Simulation summary

In2AlAs2Sb [Imm2], uniaxially strained by +1% along [001] | TASK | theoretical smallest direct gap 1.136 eV
NbW3C2N2 [Pmm2], (001) biaxial strain, ε = +1% | r2SCAN | theoretical band gap 0.00 eV
GaAlPSb [P3m1] | MACE-MPA-0 (machine-learned potential) | elastic constant C44 27.19 GPa
CaPtO3 [Cmcm], at 4 GPa | MACE-MPA-0 (machine-learned potential) | volume 11.5 Å³ per atom [experiment: CaPtO3 (Cmcm) at ambient pressure: volume 11.40 Å³/atom (diffraction)]
W3MoGeSi7 [Pm] | LAK (remark: doubtful: it includes the strain energy of another functional's geometry) | formation energy -0.18 eV per atom
Fe3Pt2Co3 [P-4m2], +0.5% biaxial strain in the (001) plane | PBE | net magnetic moment 1.77 μB per atom
AgNiP2O7 [Cc] | r2SCAN | net magnetic moment 0.18 μB per atom
dibarium stannate (Ba2SnO4) [I4/mmm], using the Ba2PbO4 cell parameters | PBEsol (remark: without LO-TO splitting) | highest zone-center phonon frequency 508 cm⁻¹
GeSiBi2Cl2 [Pmm2] | r2SCAN+D3(BJ) | volume 30.6 Å³ per atom
TaVO5 [P2/m] | PBEsol | hole mass (harmonic mean over directions) 2.011 m_e
WMoS2Te2, 2D sheet, isotropic in-plane strain of +3% | r2SCAN | theoretical smallest direct gap 1.046 eV
scandium indium aluminum oxide ScIn2AlO6 [R3] | PBE | mean electron effective mass 0.32 electron masses
tantalum tin sulfide TaSnS4, 2D sheet | PBE (remark: doubtful: it includes the strain energy of another functional's geometry) | formation energy -0.69 eV per atom
anti-Th3P4-type La4Sb3, uniaxially strained by -1.6% along [111] | PET-OMAD-S (machine-learned potential) | volume 31.4 Å³ per atom [experiment: unstrained La4Sb3 (I-43d): volume 31.89 Å³/atom (diffraction)]
SnReTe4 [P2/m] | rev-vdW-DF2 | formation energy 0.03 eV per atom
L12 Ni3Fe, (001) biaxial strain, ε = +1% | SevenNet-l3i5 (machine-learned potential) | volume 11.2 Å³ per atom [experiment: unstrained Ni3Fe (Pm-3m): volume 11.14 Å³/atom (diffraction)]
wurtzite aluminium phosphide, under 4 GPa pressure | GFN1-xTB (tight binding) | volume 20.4 Å³ per atom
ordered AlSe0.75S0.25 [P3m1] | HSE06 | theoretical band gap 1.79 eV
hafnium zirconium oxide HfZr2O6 [P-3m1] | PBEsol | volume 10.8 Å³ per atom
lanthanum yttrium lutetium oxide La2YLuO6 [P21/c] | MACE-MPA-0 (machine-learned potential) (remark: without LO-TO splitting) | highest zone-center phonon frequency 590 cm⁻¹
La3AgGeS7 [P63] | HSE06@PBE | theoretical band gap 3.41 eV [experiment: band gap 2.5 eV (hexagonal)]
LiSbHf2O6 [I-42m], under 8 GPa pressure | PBEsol | mean electron effective mass 0.45 electron masses
brookite titania, (010) biaxial strain, ε = +1.6% | PBE | theoretical band gap 2.41 eV [experiment: unstrained TiO2 (brookite, Pbca): band gap 3.1 eV]
TiSSe [P-3m1], uniaxially strained by +2% along [1-100] | GFN1-xTB (tight binding) (remark: doubtful: it relaxed to a cell whose proportions differ from the given one's by over 8%) | theoretical band gap 0.00 eV